Simulation summary

## HgGeBi2 (space group I-42d), -0.8% uniaxial strain along [110]
DFT-PBEsol results
average volume per atom: 34 Å³ per atom

## Rb₂CaSe₂O₈ (space group R-3m)
revTPSS results
remark: doubtful
hole conductivity effective mass (directional harmonic mean): 4.441 m_0

## CaLa3Pd2Si2 (space group P1)
DFT-r2SCAN results
ΔE_f: -0.8 eV atom⁻¹

## Ni5PdAl2 (space group I4/mmm)
PET-OMat-S (machine-learned potential) results
second-order elastic constant C44: 112.2 GPa
Poisson's ratio (Hill): 0.318
v_L (polycrystal): 5.923 km s⁻¹
transverse sound velocity v_t of the polycrystalline aggregate: 3.061 km s⁻¹
Debye characteristic temperature from elastic data: 446.8 K

## SrCaNI (space group R-3m)
DFT-HSE06 results
compression modulus: 49 GPa

## SrLaBiZrO₆ (space group R3)
DFT-r2SCAN results
median ħω of optical transitions: 7.573 eV

## Nd₂MnO₄ (space group I4/mmm), constrained to the Nd₂CuO₄ lattice
DFT-HSE06 results
magnetic moment: 1.3 μ_B/atom

## Sc₄CoCu₃ (space group P4/mmm)
AM05 results
DOS near E_F (about ±0.2 eV): 0.800 states/eV per atom
spin polarisation of the electronic states near the Fermi level: -2.77 %
maximum spin magnetic moment on a single atom: 0.236 μB

## La2CoSiGe (space group Cm), -0.8% uniaxial strain along [100]
DFT-r2SCAN results
d_max from Ge to its first coordination shell: 2.582 Å

## BaSiF₆ (space group R-3)
optPBE-vdW results
ΔE_f: -3.7 eV atom⁻¹
expt.: BaSiF6 (R-3m): formation enthalpy -2952 kJ/mol (standard-value table reproduced from Lange's Handbook)

## Nb4AlC2 (space group R-3m)
DFT-HSE06 results
average volume per atom: 14 Å³ per atom

## CsBi2 (space group Fd-3m)
DFT-PBEsol results
remark: doubtful: the k-mesh, or the interpolation on it, may be too coarse
DOS near E_F (about ±0.2 eV): 0.335 states/eV per atom

## BaScCoO₆ (space group P312)
PBEsol+SOC results
calculated E_g: 0.0 eV

## Cd3STe2 (space group P3m1)
DFT-PBEsol results
G_Hill: 13.75 GPa
Hill-averaged Young's modulus: 37.48 GPa
second-order elastic constant C11: 64.35 GPa
second-order elastic constant C12: 37.89 GPa
second-order elastic constant C13: 32.51 GPa
second-order elastic constant C33: 76.09 GPa

## Ba₂IrNiZn₆ (space group R-3m), [1-100] axis strained uniaxially by -1%
DFT-PBEsol results
DOS near E_F (about ±0.2 eV): 0.448 states/eV per atom
strain energy per atom: 0.264 meV per atom
σ (uniaxial, tension positive): -0.403 GPa

## Fe₅PtPdNi (space group Amm2)
DFT-PBEsol results
a-axis length: 3.653 Å
b-axis length: 7.397 Å
lattice parameter c: 7.232 Å
density: 10.86 g/cm³
average nearest-neighbor distance ⟨d_NN⟩: 2.563 Å

## AlSH (space group P1), constrained to the GaSH lattice
evGW@r²SCAN results
calculated E_g: 3.9 eV

## In₃Al₃As₄P₂ (space group Cm), pressure: 0.5 GPa
DFT-PBEsol results
average volume per atom: 24 Å³ per atom

## C₁₈H₁₄N₂S₄ (space group P2₁/c), +0.5% isotropic strain within the (100) plane
DD-r²SCANH results
calculated direct band gap: 4.077 eV

## orthorhombic AgCNS
DFT-r2SCAN results
photon energy at which the absorption coefficient reaches 10 μm⁻¹: 3.853 eV
589 nm reflectivity: 13.48 %
index of refraction n for 589 nm light: 2.160
absorption index k at 589 nm: 0.000
index of refraction n for 193 nm light: 1.669
absorption index k at 193 nm: 0.973

## NaCaTlGe (space group F-43m)
DFT-PBEsol results
v_L (polycrystal): 3.399 km s⁻¹
transverse sound velocity v_t of the polycrystalline aggregate: 1.992 km s⁻¹
Debye characteristic temperature from elastic data: 226.5 K

## HfRuBr₆ (space group P-31m)
DFT (LDA) results
average volume per atom: 26 Å³ per atom

## TiAg₅ (space group Cmmm)
DFT-PBEsol results
average volume per atom: 17 Å³ per atom

## ordered Ge₀.₄Sn₀.₆S₁.₂Se₀.₈ (space group P3m1)
PET-OMat-S+D3(BJ) (machine-learned potential) results
G_Hill: 18.38 GPa
Hill-averaged Young's modulus: 47.83 GPa
second-order elastic constant C11: 114.1 GPa
second-order elastic constant C12: 47.41 GPa
second-order elastic constant C13: 20.68 GPa
second-order elastic constant C33: 33.47 GPa